{"compound": "InGa5Bi6", "space_group": "P3m1", "system": "-3% biaxial strain in the (0001) plane, other dimensions held", "method": "PBEsol", "remark": "without LO-TO splitting", "highest zone-center phonon [cm⁻¹]": 191}
{"compound": "Al5As4Sb", "space_group": "Imm2", "method": "PET-OMAD-S (machine-learned potential)", "remark": "without LO-TO splitting", "highest zone-center phonon [cm⁻¹]": 357}
{"compound": "NiBaO3", "space_group": "P63mc", "system": "-1% (0001) biaxial strain", "method": "r2SCAN", "remark": "doubtful; without LO-TO splitting", "highest zone-center phonon [cm⁻¹]": 652}
{"compound": "Cd3Zn3S2Te4", "space_group": "Cm", "system": "+1.5% biaxial strain in the (001) plane", "method": "PBEsol", "remark": "without LO-TO splitting", "highest zone-center phonon [cm⁻¹]": 273}
{"compound": "Al3RhY3Ge2", "space_group": "P-62m", "method": "PET-OMat-S (machine-learned potential)", "remark": "without LO-TO splitting", "highest zone-center phonon [cm⁻¹]": 323}
{"compound": "tetragonal BaO2", "system": "ε_[001] = +1.5%, uniaxial", "method": "PBEsol", "remark": "without LO-TO splitting", "highest zone-center phonon [cm⁻¹]": 908, "experimental value": "unstrained BaO2 (I4/mmm): highest zone-centre phonon = 843 cm⁻¹ (powder, Raman)"}
{"compound": "InGa3As4", "space_group": "I-42m", "system": "at 6 GPa", "method": "PBEsol", "remark": "without LO-TO splitting", "highest zone-center phonon [cm⁻¹]": 295}
{"compound": "Zn5Hf", "space_group": "Cmmm", "method": "HSE06", "remark": "without LO-TO splitting", "highest zone-center phonon [cm⁻¹]": 194}
{"compound": "Al3Ir2", "space_group": "I4/mmm", "method": "HSE06", "remark": "without LO-TO splitting", "highest zone-center phonon [cm⁻¹]": 425}
{"compound": "Al2MgSe4", "space_group": "I-42m", "method": "PBEsol", "remark": "without LO-TO splitting", "highest zone-center phonon [cm⁻¹]": 411}
{"compound": "GaHgSbTe", "space_group": "R3m", "method": "PET-MAD-S 1.6 (machine-learned potential)", "remark": "without LO-TO splitting", "highest zone-center phonon [cm⁻¹]": 204}
{"compound": "Ge5Si2C", "space_group": "P3m1", "method": "r2SCAN", "remark": "without LO-TO splitting", "highest zone-center phonon [cm⁻¹]": 743}